Simulation summary

compound	symmetry	case	functional	remark	result	experimental value
LuAu2	I4/mmm	-	PBEsol	-	ΔE_f -0.87 eV/atom	-
cubic rubidium borohydride	F-43m, no. 216	using the r²SCAN-relaxed structure	AFQMC	in a supercell of 24 atoms, carried to the infinite crystal by the RPA	average volume per atom 13.4 Å^3/atom	-
CdEuGeS4	Ama2, no. 40	-	vdW-DF-cx	-	lattice parameter along the a axis 10.046 Å; lattice parameter b 9.920 Å; lattice constant c 6.432 Å	-
Mn4Nb2O9	P-3c1, no. 165	-	RPBE	-	lattice parameter along the a axis 5.360 Å; lattice constant c 14.611 Å	a = 5.177, c = 14.168 Å (diffraction)
Cr2(SO4)3	R-3	-	r2SCAN+D4	-	lattice parameter along the a axis 8.094 Å; lattice constant c 21.990 Å	a = 8.132, c = 21.943 Å (hexagonal)
Heusler Co2TiSn	Fm-3m	-	revPBE	-	ΔE_f -0.34 eV/atom	formation enthalpy -154 kJ/mol (powder, 298 K, high-temperature direct synthesis calorimetry)
monoclinic NaSbS2	C2/c	-	PBE+D3	-	ΔE_f -0.75 eV/atom	-
Ba2GdInSe5	Cmc2_1, no. 36	-	r²SCAN	-	ΔE_f -1.92 eV/atom	-
magnesium ferrite (MgFe2O4)	Imma, no. 74	-	r2SCAN+rVV10	-	Fe spin magnetic moment m_s 3.79 μB	MgFe2O4 (spinel, Fd-3m): ordered moment 3.89 μB (for Fe, Fe3+ on tetrahedral A site, 14 mol% Mg on A sites, neutron diffraction)
La2Zr2O7	Fd-3m	-	revTPSS	-	lattice parameter along the a axis 10.812 Å	a = 10.805 Å (pyrochlore)
nickel phosphorus trisulfide (NiPS3)	C2/m, no. 12	-	rVV10	-	ΔE_f -0.27 eV/atom	-
cubic boron arsenide	F-43m, no. 216	using the r²SCAN-relaxed structure	G0W0@r2SCAN	-	calculated minimum direct energy gap 4.29 eV	smallest direct gap 4.12 eV (298 K, ellipsometry)
zinc-blende ZnS	-	-	r2SCAN+rVV10	-	bulk modulus 81 GPa	bulk modulus 76.6 GPa (β)
vanadyl molybdate (VMoO5)	P4/n, no. 85	cell and atomic positions from r²SCAN+U+rVV10	r2SCAN0	-	calculated minimum direct energy gap 4.48 eV	optical gap 0.9 eV (direct allowed extrapolation, lower of two edges, photoacoustic spectroscopy)
B2CeCo3	P6/mmm, no. 191	-	optB88-vdW	-	ΔE_f -0.48 eV/atom	-
B20 iron germanide	-	-	revTPSS	-	lattice parameter along the a axis 4.593 Å	a = 4.7 Å (B20)
O18Se5Sr2V3	Pnma, no. 62	-	PBE+D3	-	ΔE_f -1.70 eV/atom	-
BiCdO2Cl	P21/m	-	RPBE	it relaxed far from the starting structure	ΔE_f -1.12 eV/atom	-
tetragonal barium tungstate	-	-	HSE06	-	high-frequency relative permittivity 3.12	-
hexagonal PtSn	-	-	LAK	-	average volume per atom 21.4 Å^3/atom	volume 19.81 Å³/atom (diffraction)
B1 rubidium fluoride	-	-	revPBE+D3	-	zone-center TO phonon frequency 136 cm^-1	zone-centre TO phonon 156 cm⁻¹ (infrared reflectivity oscillator fit)
CsCl-type GdRh	-	-	vdW-DF3-opt2	-	v_L 3.73 km s⁻¹; shear sound velocity 1.60 km s⁻¹; Θ_D 198 K	Debye temperature 198 K (CsCl type, polycrystal, calorimetric, heat pulse calorimetry)
Pb2V2O5(SeO3)2	P-1	-	vdW-DF-cx	-	calculated minimum direct energy gap 2.44 eV	-
ClF6Na3Sn2	R-3c, no. 167	-	revPBE	-	lattice parameter along the a axis 6.011 Å; lattice constant c 46.589 Å	a = 5.741, c = 43.503 Å (296 K, X-ray diffraction)